Calculated properties

Within TPSS, orthorhombic CaNi5SrZn5 (Cmm2, No. 35) (+1.5% uniaxial strain along [100]) is found to have a mean atomic volume of 15 Å3/atom.
Within DFT-PBEsol, tetragonal NbRu4TaTi2 (P4/mmm, No. 123) (+0.8% biaxial strain in the (001) plane) is found to have a D(E) averaged from about 0.2 eV below to about 0.2 eV above EF of 0.750 states/eV per atom and a mean in-plane stress σ∥ (positive = tensile) of 2.421 GPa.
Within MACE-MPA-0 (machine-learned potential), tetragonal Al2Ir (P4/mmm, No. 123) (+0.5% uniaxial strain along [110]) is found to have an E(ε) − E(0) of 0.160 meV atom⁻¹ and a uniaxial stress (tension positive) of 0.600 GPa.
Within WC, Pb2AsVO6 (Amm2) is found to have a computed bandgap energy of 1.1 eV.
24R-CSi (+1.6% biaxial strain in the (10-10) plane) was studied in MEAM (force field), where its mean atomic volume equals 11 Å3/atom. In experiments on unstrained CSi (24-layer polytype, R3m), the volume is 10.37 Å³/atom (diffraction).
Within GLLB-SC, orthorhombic Ba2I2O (Cmmm, No. 65) (-1% uniaxial strain along [010]) is found to have a computed bandgap energy of 5.0 eV.
Within optB88-vdW, Sr2TiSnO6 (P4/mmm) is found to have a mean atomic volume of 13 Å3/atom.
Within DFT-PBEsol, Pd3Ni (C2/c) is found to have a D(E) averaged from about 0.2 eV below to about 0.2 eV above EF of 1.614 states/eV per atom, a DOS spin polarization near EF of -60.50 % and a maximum local spin moment of 0.926 μB.